First-principles data

When NbVS4 [#12] is calculated with vdW-DF2, the electronic density of states near the Fermi level (within about 0.4 eV) is 0.481 states/eV per atom, the spin polarization P close to the Fermi level is -29.67 % and the largest local spin magnetic moment μ_spin is 1.033 μB.

We ran r2SCAN+D3(BJ) on C8H6Se2 [#14] (at 4 gigapascals) and found that its hole eff. mass (directional harmonic avg.) is 1.453 mₑ.

We ran vdW-DF-C09 on NaNbS2 [#187] and found that its volume is 17.7 Å³ per atom. In the lab, NaNbS2 (P63/mmc) shows a volume of 17.81 Å³/atom (diffraction).

We ran PET-OMat-S (machine-learned potential) on Co2FeGa [Fm-3m] and found that its polycrystalline P-wave velocity is 5.956 km s⁻¹, its S-wave velocity of the polycrystalline material is 3.146 km s⁻¹ and its Debye temperature from elastic wave velocities is 461.3 K.

When C40 vanadium disilicide (biaxially strained by -0.5% in the (11-20) plane) is calculated with GGA-PBEsol, the electronic density of states near the Fermi level (within about 0.2 eV) is 0.580 states/eV per atom, the elastic strain energy is 0.933 meV atom⁻¹ and the half-trace of the in-plane stress tensor (compression negative) is -2.488 GPa.

We ran r²SCAN on MnCo7 [#225] (at 6 gigapascals) (remark: doubtful) and found that its volume is 10.9 Å³ per atom.

We ran GGA-PBEsol on MgZnSe2 [#187] (+2% uniaxial deformation along [0001]) and found that its unit-cell parameter a is 4.335 angstrom, its lattice parameter c is 5.760 angstrom, its mass per unit volume is 4.387 g/cm³, its average nearest-neighbor distance ⟨dNN⟩ is 2.503 angstrom, its minimum distance from Mg to its nearest neighbors is 2.503 angstrom and its longest Mg–neighbour distance in the first coordination sphere is 2.880 angstrom.

When GaAl3As2P2 [#6] is calculated with GGA-PBEsol, the E_form is -0.46 eV/atom.

We ran PET-OMat-S (machine-learned potential) on Hf2Mn3Ga [#166] and found that its E_form is -0.34 eV/atom.

When a two-dimensional (2D) nanosheet of WMoS3Se (uniaxial ΔL/L0 = +2% along the in-plane direction orthogonal to a shortest lattice vector) is calculated with evGW0@r2SCAN, the calculated energy band gap is 2.65 eV.

When Cs2CuBrCl6 [I4/mmm] (+4.5% shear strain between [001] and [100]) is calculated with PET-OMAD-S (machine-learned potential), the elastic strain energy is 0.567 meV atom⁻¹ and the tangential stress is 0.129 GPa.

We ran r²SCAN on Hf2CrNi [#123] (in the Hf2CrPt lattice) and found that its compression modulus is 108 GPa.

We ran r²SCAN on InGa3AsSb3 [#38] (in the InAl3AsSb3 lattice) (remark: doubtful) and found that its k at 589 nm is 1.489.

We ran SCAN0 on NiAs-type magnesium telluride [#194] (-0.5% uniaxial deformation along [1-100]) and found that its calculated energy band gap is 2.47 eV. Experimentally, unstrained MgTe (F-43m) has a band gap of 3.6 eV.

When Sr2BiI [#166] is calculated with MACE-MPA-0 (machine-learned potential), the Voigt–Reuss–Hill shear modulus is 12.51 GPa, the VRH-averaged elastic modulus E is 30.46 GPa, the single-crystal elastic constant C11 is 39.56 GPa, the single-crystal elastic constant C12 is 13.41 GPa, the single-crystal elastic constant C13 is 8.32 GPa and the single-crystal elastic constant C33 is 26.99 GPa.

We ran PET-OMAD-S (machine-learned potential) on Cu3In2Ge [Amm2] and found that its minimum optical phonon frequency ω_min at the Γ point (imaginary modes negative) is -50.19 1/cm.